DFT results

tetragonal Rb₂MnBr₄ in #139, S substituting for Br (next to 1 Mn), 1 in 16 | PBEsol+DMFT | largest lasting magnetic moment of any d shell in the paramagnetic regime: 4.849 μ_B | max. instantaneous d moment: 4.864 μ_B
(110)-oriented tetragonal NbMo₂ surface in #139, 6.7 Å film | DFT-HSE06 | calculated E_gap: 0.00 eV
(111)-oriented cubic Rh₃Ga surface in #221, 8.8 Å film | r²SCAN+SOC | γ_surf: 1.60 J/m^2
Pt5Ni3Si8 in Pm, Co substituting for Ni (site 1 of 3), 1 in 6 | vdW-DF-C09 (remark: doubtful: it includes the strain energy of another functional's geometry) | substitution energy: -0.24 eV
tetragonal Ca₄Pd₂N in #139, neutral N interstitial, 35-atom cell | DFT-PBEsol | N(E) within ~0.4 eV of EF: 0.355 states/eV per atom
monoclinic ordered Zr₀.₅Ti₀.₅SnS₄ in #10, Sb substituting for S (next to 2 Sn and 1 Zr), 1 in 16 | HSE06+D3(BJ) | N(E) within ~0.4 eV of EF: 0.174 states/eV per atom
dolomite-type CaB₂SnO₆, neutral Ca vacancy, 40-atom cell | DFT (LDA) | M_tot per cell: 2 μ_B | maximum site-projected spin moment: 0.182 μ_B
YTi2Ga2 in I4/mmm, (100) surface, 8.0 Å film | HISS (remark: doubtful: it includes the strain energy of another functional's geometry) | γ_surf: 1.64 J/m^2
orthorhombic Ta₈CaPd₇ in #38, far pair | r²SCAN+D3(BJ)-ATM+SOC (remark: doubtful: the average over energy may be far from the value at the Fermi level itself, and can even change the other way) | N(E) within ~0.4 eV of EF: 0.745 states/eV per atom
hexagonal LaGa₂ in #191 | DFT-r2SCAN | volume: 23.9 A^3/atom; vs observed: volume 23.72 Å³/atom (293 K, diffraction)
orthorhombic PbClBr in #62, Sn substituting for Pb, 1 in 8 | DFT-r2SCAN | substitution energy: 0.81 eV
(010)-oriented monoclinic PbCd₂SeTe₂ surface in #8, 11.3 Å film | DFT (LDA) | calculated E_gap: 1.23 eV